Simulation summary

## Mg₄PdAg₂Sn (R3̄m, rhombohedral), neutral magnesium vacancy (14-fold site), 32-atom cell
SG4 results
density of electronic states g(E) within roughly 0.4 eV on either side of the Fermi level: 0.309 states/eV per atom

## CrTi₂ZrN₄ (P4/mmm, tetragonal)
OFR2 results
density of electronic states g(E) within roughly 0.4 eV on either side of the Fermi level: 0.415 states/eV per atom
spin polarization P close to the Fermi level: 0.95 %
highest spin magnetic moment among all atomic sites: 2.573 Bohr magnetons

## V₆MnCo (P4/mmm, tetragonal), neutral antisite manganese on the cobalt sublattice, 32-atom cell
r2SCAN+rVV10 results
density of electronic states g(E) within roughly 0.4 eV on either side of the Fermi level: 0.871 states/eV per atom

## CaSc₂In₃ (P4/mmm, tetragonal)
BEEF-vdW results
density of electronic states g(E) within roughly 0.4 eV on either side of the Fermi level: 0.728 states/eV per atom

## full-Heusler Co₂FeSi
OFR2 results
density of electronic states g(E) within roughly 0.4 eV on either side of the Fermi level: 0.867 states/eV per atom
spin polarization P close to the Fermi level: -63.28 %
highest spin magnetic moment among all atomic sites: 2.906 Bohr magnetons
observed: ordered moment = 2.6 μB (L2_1 full Heusler, for Fe, 300 K, XMCD at L2)

## CaRuGa₂ (R3̄m, rhombohedral), silver at the ruthenium position, 1 in 8
DFT-PBEsol results
density of electronic states g(E) within roughly 0.4 eV on either side of the Fermi level: 0.473 states/eV per atom

## SrCuMnSe₃ (Cmcm, orthorhombic)
DFT-PBEsol results
density of electronic states g(E) within roughly 0.4 eV on either side of the Fermi level: 0.361 states/eV per atom
spin polarization P close to the Fermi level: 76.24 %
highest spin magnetic moment among all atomic sites: 3.832 Bohr magnetons

## VW₃Ir₄ (Imm2, orthorhombic)
BEEF-vdW results
density of electronic states g(E) within roughly 0.4 eV on either side of the Fermi level: 0.766 states/eV per atom

## Hf₄AlC₂Sb (P6̄m2, hexagonal), cadmium at the antimony position, 1 in 4
SOGGA results
density of electronic states g(E) within roughly 0.4 eV on either side of the Fermi level: 0.322 states/eV per atom

## Ta₂Mo₂CN (P3̄m1, trigonal)
AM05 results
density of electronic states g(E) within roughly 0.4 eV on either side of the Fermi level: 0.563 states/eV per atom

## Ta₃Ti₂C₅ (R3̄m, rhombohedral), niobium at the titanium position, 25% Nb
r2SCAN+SOC results
density of electronic states g(E) within roughly 0.4 eV on either side of the Fermi level: 0.289 states/eV per atom

## NbMoRuC (P6̄m2, hexagonal), vanadium at the niobium position, 1 in 8
DFT-PBEsol results
density of electronic states g(E) within roughly 0.4 eV on either side of the Fermi level: 0.616 states/eV per atom

## ScPd₆PbGe (P6̄, hexagonal)
HISS results
density of electronic states g(E) within roughly 0.4 eV on either side of the Fermi level: 0.204 states/eV per atom
ScPd₆Ge₂–ScPd₆Pb₂ mixing energy (P6̄2m endmembers as reference): 12.77 meV atom⁻¹

## SnSi₃C₂Ge₂ (Fmm2, orthorhombic), neutral antisite germanium on the tin sublattice, 32-atom cell
DFT-HSE06 results
remark: doubtful: the cells may differ in a second way, such as a distortion that only some of them made, so their differences needn't come from the stated change
density of electronic states g(E) within roughly 0.4 eV on either side of the Fermi level: 0.173 states/eV per atom

## TaAu5 (P4/mmm), neutral Ta vacancy, 24-atom cell
DFT-PBEsol results
density of electronic states g(E) within roughly 0.4 eV on either side of the Fermi level: 0.449 states/eV per atom

## ScAg₄ (I4/m, tetragonal), lead at the silver position, 6.25% Pb
DFT-HSE06 results
density of electronic states g(E) within roughly 0.4 eV on either side of the Fermi level: 0.272 states/eV per atom